Calculated properties

Calculations on the (11-20) surface of NiAg (space group P-6m2) (5.5 Å film) with GGA-PBE yield a surface energy per unit area of 1.10 J/m^2. Calculations on a 2D slab of molybdenum sulfide MoS2 with GGA-PBE yield a CBM depth below vacuum of 4.25 eV. With GGA-PBE, we obtain for a slab cut parallel to the (100) plane of lithium iron arsenide LiFeAs (t ≈ 8 Å, outermost Li atoms replaced with Cd) a net spin moment of 0.64 μB per atom. With GGA-PBEsol, we obtain for N substituting for O (site 2 of 4) in HfSi3O8 (space group P2/m) (12.5% N) a net spin magnetization integrated over the cell of 1 μ_B and a maximum spin magnetic moment on a single atom of 0.365 μ_B. With r²SCAN, we obtain for a 2D slab of GeSb2Se2Te2 (space group R3m) (1L nanosheet) an effective mass of electrons of 0.12 m₀. Calculations on ordered Mg2CdPI0.5Cl2.5 (space group I4/mmm) with GGA-PBE yield a density of 3.541 g/cc, an average nearest-neighbor distance ⟨dNN⟩ of 2.605 Å, a lattice constant a of 7.921 Å, a unit cell dimension c of 10.29 Å, an average distance between Cl and its 4 nearest neighbours of 2.689 Å and an average distance between I and its 4 nearest neighbours of 2.903 Å. Calculations on BiSbSe2Te (space group C2/m) with PET-OMAD-S+D3(BJ) (machine-learned potential) yield a volume per atom of 27.3 Å³/atom. With GGA-PBE, we obtain for ordered WGe0.25Si1.75 (space group Amm2) a D(E) averaged from about 0.4 eV below to about 0.4 eV above EF of 0.160 states/eV per atom. Calculations on a neutral N vacancy defect (site 2 of 2) in β-Ge3N4 (space group P63/m) (28-site supercell) with GGA-PBE (remark: doubtful) yield a net spin magnetization integrated over the cell of 0.465 μ_B and a maximum spin magnetic moment on a single atom of 0.022 μ_B. With rev-vdW-DF2, we obtain for a neutral Al vacancy defect (next to 1 Ir, 3 Mo and 6 Ru) in Mo-Ru-Ir-Al compound MoRu2Ir2Al4 (space group P3m1) (36-atom host supercell, chemical potentials taken from the elemental phases) (remark: doubtful: it includes the strain energy of another functional's geometry) a formation energy of -0.45 eV. With HSE06@PBE, we obtain for the (10-10) surface of wurtzite CdTe (space group P63mc) (3.9 Å film) a theoretical Eg (direct) of 2.544 eV. When CdTe (P63mc) is measured, the band gap is 1.47 eV (film, UV-Vis absorption). With GGA-PBE, we obtain for the rhodium telluride Rh3Te4 (space group C2/m) a D(E) averaged from about 0.2 eV below to about 0.2 eV above EF of 0.549 states/eV per atom. Calculations on a 2D slab of Bi2ScSbTe6 with GGA-PBEsol (remark: doubtful) yield a CBM depth below vacuum of 4.03 eV. Calculations on the (110) surface of rock-salt AgI (8.5 Å thin film) with PET-MAD-S 1.6 (machine-learned potential) yield a surface energy per unit area of 0.23 J/m^2. Calculations on Cl replacing O (next to 1 Ta and 2 W) in tantalum tungsten oxide TaWO4 (space group Cmmm) (x_Cl = 6.25%) with GGA-PBE (remark: doubtful: the cells may differ in a second way, such as a distortion that only some of them made, so their differences needn't come from the stated change) yield a D(E) averaged from about 0.4 eV below to about 0.4 eV above EF of 0.332 states/eV per atom. With GGA-PBE, we obtain for the (110) surface of zinc-blende GaAs (space group F-43m) (18.3 Å thin film) a theoretical Eg (direct) of 0.658 eV. Experimentally, bulk GaAs (zincblende, F-43m) has a band gap of 1.43 eV. With PBE+rVV10L, we obtain for a neutral O vacancy defect (site 2 of 9) in rhombohedral Ca3SiO5 (27-atom host supercell, chemical potentials taken from the elemental phases) (remark: doubtful: it includes the strain energy of another functional's geometry) a formation energy of 5.75 eV. Calculations on the (100) surface of InAl2PAs2 (space group Imm2) (4.1 Å film) with HSE06@PBE yield a theoretical Eg (direct) of 2.659 eV. With rigid-ion Morse (force field), we obtain for beta-quartz GeO2 a volume per atom of 17.1 Å³/atom. In the lab, GeO2 (P42/mnm) shows a volume of 9.26 Å³/atom (diffraction). Calculations on the (010) surface of lanthanum gallium aluminum arsenide La2GaAl2As (space group Imm2) (4.3 Å thin film) with r²SCAN (remark: doubtful: it includes the strain energy of another functional's geometry) yield a surface energy per unit area of 0.99 J/m^2. With GGA-PBEsol, we obtain for the (001) surface of nickel silicide NiSi (space group Pmmn) (4.7 Å thin film) an average nearest-neighbor distance ⟨dNN⟩ of 2.317 Å, a slab thickness between the outermost nuclei of 3.115 Å and a minimum nearest-neighbour distance of 2.317 Å. With revPBE, we obtain for Ga replacing Cd in ordered Cd0.5Zn0.5Se0.5Te0.5 (space group R3m) (substituted fraction x = 1/7) (remark: doubtful) a net spin magnetization integrated over the cell of 0.333 μ_B and a maximum spin magnetic moment on a single atom of 0.076 μ_B. Calculations on the titanium vanadium cobalt silicide TiVCo2Si2 (space group P21/m) with PET-OMat-S (machine-learned potential) yield a bulk modulus B0 of 188 GPa. With r²SCAN, we obtain for the (001) surface of TiRuSi (space group Pnma) (10.9 Å film) a work function Φ of 3.58 eV. With GGA-PBEsol, we obtain for the (110) surface of MnFe2Ni3 (space group Pmmm) (8.1 Å film) a surface energy per unit area of 2.45 J/m^2. With Buckingham (force field), we obtain for the (100) surface of bronze-phase TiO2 (5.8 Å thin film) (remark: doubtful: a label or description may not fit the structure that was computed) a surface energy per unit area of 1.75 J/m^2. Measurements on TiO2 (rutile, P42/mnm) find a mean surface energy of 2.2 J/m² (anhydrous surface). Calculations on Zn substituting for Co in FeCoPtNi (space group Pmmm) (12.5% Zn) with GGA-PBEsol yield a lattice constant a of 3.597 Å, a b-axis lattice constant of 3.621 Å, a unit cell dimension c of 3.681 Å, an average of the 12 shortest interatomic distances from the doping site of 2.605 Å and a volume change per atom of 0.669 %. Calculations on a neutral B vacancy defect in AlB2-type TiB2 (24-site supercell) with vdW-DF-C09 yield a D(E) averaged from about 0.4 eV below to about 0.4 eV above EF of 0.271 states/eV per atom. Calculations on the (001) surface of magnesium tin oxide MgSn2O5 (space group Cmcm) (10.2 Å thin film) with GGA-PBEsol yield an average nearest-neighbor distance ⟨dNN⟩ of 1.985 Å, a slab thickness between the outermost nuclei of 8.522 Å and a minimum nearest-neighbour distance of 1.871 Å. With SevenNet-l3i5 (machine-learned potential), we obtain for Pb replacing Sb in lithium platinum antimonide Li2PtSb (space group F-43m) (substituted fraction x = 1/8) a substitutional energy of 0.67 eV. Calculations on a 2D slab of ordered GaSe0.5S0.5 (space group P3m1) (1L nanosheet) with PBE+D3(BJ) yield a theoretical Eg (direct) of 2.336 eV. With GGA-PBE, we obtain for the (001) surface of rock-salt TiC (space group Fm-3m) (8.7 Å film) a work function Φ of 4.44 eV. As measured, it has a work function of 3.8 eV ((001) face, experiment quoted from Oshima et al.).